Simulation summary

[r2SCAN] tetragonal Ir4FeSr2Ge3 (P-4m2), +1.5% uniaxial strain parallel to [110]: volume = 18.7 Å³ per atom
[r2SCAN] cubic Cr7Ge (Pm-3), +1% (111) biaxial strain: volume = 11.8 Å³ per atom
[EAM (force field)] monoclinic Ni4PtFe3 (C2/m): volume = 11.3 Å³ per atom
[PET-OMat-S (machine-learned potential)] tetragonal AlGa2Co3 (I4/mmm): volume = 11.8 Å³ per atom
[GFN1-xTB (tight binding)] monoclinic bismuth triselenide (C2/m), under 2 GPa pressure: volume = 23.6 Å³ per atom [expt.: Bi2Se3 (R-3m) at ambient pressure: volume 28.38 Å³/atom (diffraction)]
[r2SCAN] trigonal Cu2SrGeS4 (P3221): volume = 20.7 Å³ per atom [expt.: Cu2SrGeS4 (P32): volume 20.81 Å³/atom (diffraction)]
[HSE03] tetragonal Pt6TiY (P4/mmm): volume = 16.0 Å³ per atom
[r2SCAN] cubic Sn2C (Fm-3m): volume = 21.0 Å³ per atom
[PBEsol] tetragonal Mo2W2AlTa (I4/mmm): volume = 15.7 Å³ per atom
[PBEsol+D3(BJ)] rhombohedral CS14 (R-3m), under 1.5 GPa pressure: volume = 20.8 Å³ per atom [expt.: CS14 (R-3m) at ambient pressure: volume 25.30 Å³/atom (diffraction)]
[PBEsol] rhombohedral MnLa2ZnO6 (R-3): volume = 11.6 Å³ per atom
[PBEsol] hexagonal SnV (P6/mmm): volume = 19.3 Å³ per atom
[PBEsol] VSn2 (P6422): volume = 19.0 Å³ per atom [expt.: VSn2 (Fddd): volume 20.24 Å³/atom (diffraction)]
[rev-vdW-DF2] tetragonal CHN (I4mm), under 2 GPa pressure: volume = 10.8 Å³ per atom
[r2SCAN] SmIn2O4Cl (P4/mmm): volume = 16.2 Å³ per atom
[SevenNet-l3i5 (machine-learned potential)] trigonal Ga5InAsSb5 (P3m1): volume = 29.5 Å³ per atom